GaAl2NP2 [Imm2] / PET-OMAD-S (machine-learned potential) / θD^el 525.8 K
ScIn2N3 [P3m1] / PW91 (remark: doubtful: it includes the strain energy of another functional's geometry) / heat of formation -0.50 eV/atom
In4PAs3 [P-43m], +1.6% strain along the [111] axis, no transverse cell relaxation / DFT (PBEsol) (remark: without LO-TO splitting) / maximum zone-center phonon frequency (no LO-TO splitting) 287 cm^-1
sapphire (aluminum(III) oxide), at p = 10 GPa / PET-MAD-S 1.6 (machine-learned potential) (remark: without LO-TO splitting) / maximum zone-center phonon frequency (no LO-TO splitting) 785 cm^-1; vs experimental value: Al2O3 (corundum, R-3c) at ambient pressure: highest zone-centre phonon = 751 cm⁻¹ (ceramic, Raman backscattering)
Mn-Fe-Co compound MnFe2Co [P2/m], -2% (001) biaxial strain / DFT (PBE) / D(E) averaged from about 0.2 eV below to about 0.2 eV above EF 1.288 states/eV per atom / near-EF spin polarization 29.27 % / maximum spin magnetic moment on a single atom 2.257 Bohr magnetons / energy difference ΔE with respect to the unstrained lattice 9.740 meV/atom / mean in-plane stress σ∥ (positive = tensile) -6.863 GPa
PbZrO3 (lead(II) zirconate) [P4mm] / MACE-MPA-0 (machine-learned potential) / heat of formation -2.58 eV/atom
Hf3SiO8 [Cmmm], ordered, space group Pmmm / r2SCAN meta-GGA / calculated E_gap 3.36 eV
AlBN2 [Pmma] / DFT-LDA (remark: doubtful: it includes the strain energy of another functional's geometry) / heat of formation -1.23 eV/atom
Mg2SbS2 [P63/mmc] / DFT-LDA / atomic volume 22.6 A^3/atom
In4Te2SeS [P3m1], -1% (0001) biaxial strain / CHGNet 0.3.0+D3(BJ) (machine-learned potential) (remark: doubtful: it relaxed to a cell whose proportions differ from the given one's by over 8%) / atomic volume 30.7 A^3/atom
MnP-type iridium monosilicide [Pnma] / DFT (PBE) / D(E) averaged from about 0.2 eV below to about 0.2 eV above EF 0.402 states/eV per atom
LuMnSi3 (lutetium manganese silicide) [P63/mmc] / DFT (PBE) / a-axis lattice constant 5.770 angstrom / c lattice constant 5.379 angstrom
MnHfSi (manganese hafnium silicide) [Cmcm] / DFT (PBE) / calculated E_gap 0.00 eV
K2CaC2O6 [R-3m] / DFT (PBEsol) / me* 0.87 m_e
ZrTiMo2Si4 (zirconium titanium molybdenum silicide) [Pmm2], uniaxial strain ∥ [001]: +2% / r2SCAN meta-GGA / D(E) averaged from about 0.2 eV below to about 0.2 eV above EF 0.554 states/eV per atom / energy difference ΔE with respect to the unstrained lattice 2.226 meV/atom / σ (uniaxial, tension positive) 2.297 GPa
Fe-Co-Mn compound FeCo2Mn [Pmmm], constrained to the FeCo2Pt lattice / DFT (PBEsol) / magnetic moment 2.12 μB/atom
FeCo3Ni3Ge (iron cobalt nickel germanide) [P4mm], uniaxial strain ∥ [100]: -3.6% / DFT (PBEsol) / calculated E_gap 0.00 eV
Fe5Co6Pt2Ni [P4mm], -1.5% uniaxial strain along [110] / EAM (force field) / atomic volume 11.4 A^3/atom
Al3NP2 [P3m1] / DFT (PBE) (remark: doubtful: the gap is so narrow that the bands may be crossed or inverted) / calculated E_gap 0.10 eV
Sc2InGaO6 [R3], -0.75% biaxial strain in the (10-10) plane / MACE-MPA-0 (machine-learned potential) / atomic volume 11.7 A^3/atom
Al4B4N7P [Pm] / DFT-LDA (remark: doubtful: it includes the strain energy of another functional's geometry) / heat of formation -1.00 eV/atom
InGa3AlP5 (indium gallium aluminum phosphide) [R3m], +1.5% (0001) biaxial strain / r2SCAN meta-GGA / a-axis lattice constant 3.978 angstrom / c lattice constant 47.86 angstrom / mass density 3.842 g/cm³ / mean NN distance 2.382 angstrom / d_min(P–first shell) 2.355 angstrom / longest P bond length in the first coordination shell 2.550 angstrom
ScTaB4 [Pmmm] / MACE-MPA-0 (machine-learned potential) / arithmetic mean of the Voigt and Reuss shear moduli 214.2 GPa / isotropic Young's modulus in the Voigt–Reuss–Hill (VRH) scheme 503.5 GPa
TiNb5N6 (titanium niobium nitride) [Cmmm] / PET-OMAD-S (machine-learned potential) / lowest optical phonon frequency at Γ (imaginary shown as negative) -252.5 cm^-1
cubic nickelous oxide / WC / D(E) averaged from about 0.2 eV below to about 0.2 eV above EF 0.649 states/eV per atom / mean magnitude of the group velocity on the Fermi surface 3.053 10⁵ m/s / near-EF spin polarization 1.69 % / maximum spin magnetic moment on a single atom 1.383 Bohr magnetons; vs experimental value: ordered moment = 2 μB (for Ni, bulk)
InSb3STe2Se3 [Cm] / r2SCAN+D3(BJ) / calculated E_gap 0.22 eV
TaAs (tantalum monoarsenide) [F-43m] / PW91 / D(E) averaged from about 0.2 eV below to about 0.2 eV above EF 1.133 states/eV per atom
Ca2ScNbO6 (calcium scandium niobium oxide) [P4/mmm] / DFT (PBE) (remark: doubtful) / reciprocal of the direction-averaged inverse hole effective mass 1.394 m_e
alpha-cristobalite germanium(IV) oxide [P41212] / WC / atomic volume 14.9 A^3/atom; vs experimental value: GeO2 (P42/mnm): volume = 9.20 Å³/atom (diffraction)
GaOCl, sheet / DFT (PBEsol) / IP 8.01 eV
BeMg3O4 (beryllium magnesium oxide) [P3m1] / DFT (PBE) / calculated direct band gap 3.986 eV
ThCu2Si2 (thorium copper silicide) [P4/nmm] / r2SCAN meta-GGA / atomic volume 16.6 A^3/atom